How well do first-principles methods describe KSnS2 (R-3m)?

Lattice constant c: calculated: PBEsol 22.12 Å; r²SCAN 22.29 Å | expt.: 25.61 Å (diffraction)
Lattice constant a: calculated: r²SCAN 3.982 Å; PBEsol 3.94 Å | expt.: 3.67 Å (diffraction)
Volume: calculated: r²SCAN 25.5 Å³/atom; PET-OMAD-S (machine-learned potential) 24.78 Å³/atom; PBEsol 24.79 Å³/atom; LDA 24.34 Å³/atom; PET-OMat-S (machine-learned potential) 26.15 Å³/atom; PBE 26.62 Å³/atom | expt.: 24.89 Å³/atom (diffraction)